Computed values

1. langbeinite-type W3Mg2Cs2O12, ion: Mn2+: a hybrid's calculation of manganese's light (HSE06 ΔSCF on r2SCAN+U's structure, scaled to measurement) Mn²⁺ emission energy 1.82 eV